Calculated properties

Formula	Space group	Case	lab value	Method	Remark	Result
Pb4SSe2Te	Pmm2	(001) plane strained biaxially by -4.5%	-	HSEsol	-	calculated minimum direct band gap 1.143 eV
AlH3	R-3c	-	AlH3 (Pnnm): volume = 9.52 Å³/atom (293 K, diffraction)	LDA	-	V/N 7.8 Å³ per atom
beta-Si3N4	-	(0001) plane strained biaxially by +1.6%, remaining dimensions unchanged	unstrained Si3N4 (amorphous): band gap = 5.0 eV (298 K)	PBE	-	calculated Eg 4.36 eV
BaAg2O2	I41/amd	+0.5% biaxial strain in the (110) plane	-	PW91	-	V/N 19.4 Å³ per atom
Hf5C2N3	I4/mmm	-	-	LDA	-	calculated Eg 0.00 eV
GePb2	I-4m2	-	-	PET-OMat-S (machine-learned potential)	-	V/N 36.6 Å³ per atom
ScB7N8	Cm	-	-	r2SCAN+D3(BJ)	doubtful	mh* (harmonic average over directions) 1.516 m_e
marcasite RuP2	-	-	-	r2SCAN	-	VRH shear modulus G 153.1 GPa; modulus of elasticity (Hill average) 366.4 GPa; ν_VRH 0.196; polycrystalline P-wave velocity 8.084 km s⁻¹; aggregate shear-wave velocity VS 4.970 km s⁻¹
CsPt2S3	R-3m	-	-	PBEsol	-	mh* (harmonic average over directions) 1.297 m_e
WReO6	P4/mmm	+1% uniaxial strain along [001]	-	PET-OMAD-S (machine-learned potential)	-	energy relative to the unstrained structure 2.476 meV/atom; σ_uniaxial (tensile > 0) 5.851 GPa
Bi2FeAlO6	P4/mmm	-	-	PW91	-	DOS within ~0.2 eV of EF 0.322 states/eV per atom; spin polarization near EF -58.04 %
TiO2	P42/mnm	on the lattice of SnO2	-	rigid-ion Morse (force field)	-	lowest zone-center optical phonon frequency (negative if imaginary) 158.0 cm⁻¹